NbPt2 (Cmcm, #63) (treated as non-magnetic) was studied in PBE, where its mean atomic volume equals 16.3 A^3/atom. In experiments on NbPt2 (Immm), the volume is 15.60 Å³/atom (diffraction).
Within r²SCAN+rVV10, FePSe3 (P-1, #2) is found to have a mean atomic volume of 22.2 A^3/atom. In the lab, FePSe3 (R3) shows a volume of 22.43 Å³/atom (diffraction).
Within r²SCAN0, Sr2CaF6 (Immm, #71) is found to have a mean atomic volume of 15.1 A^3/atom.
Within r2SCAN, Cr3N2 (I4/mmm, #139) is found to have a mean atomic volume of 10.0 A^3/atom.
HfTi3Mo2 (Imm2, #44) was studied in PBE, where its mean atomic volume equals 17.7 A^3/atom.
Ba3CdTiN4 (P4/nmm, #129) was studied in r2SCAN, where its mean atomic volume equals 20.1 A^3/atom.
Within r²SCAN+U, Cs3NiO2(CO3) (P-1) is found to have a mean atomic volume of 21.6 A^3/atom.
Within r2SCAN, Li4PtCdGe2 (R3m, #160) is found to have a mean atomic volume of 14.9 A^3/atom.
KCaBi (Pnma, #62) was studied in r2SCAN, where its mean atomic volume equals 37.9 A^3/atom.
Rb3GaP2 (Immm, #71) was studied in r2SCAN, where its mean atomic volume equals 35.7 A^3/atom. Experiment gives Rb3GaP2 (Pbca) a volume of 34.77 Å³/atom (diffraction).
Within r2SCAN, Mg3Zr2F14 (C2/m, #12) is found to have a mean atomic volume of 17.5 A^3/atom.
Within r²SCAN+U, Li21Co11O32 (C2, #5) is found to have a mean atomic volume of 8.0 A^3/atom.
Within PBE, Li4CaTe3 (R-3m, #166) is found to have a mean atomic volume of 25.4 A^3/atom.
SiHBr3 (P6_3, #173) was studied in HSE06+D3, where its mean atomic volume equals 28.8 A^3/atom.
Within r²SCANh, Li2BaSrP2 (P-3m1, #164) is found to have a mean atomic volume of 23.8 A^3/atom.
Within r²SCAN+U+rVV10, MoN2Cl4 (I4/m, #87) is found to have a mean atomic volume of 22.4 A^3/atom.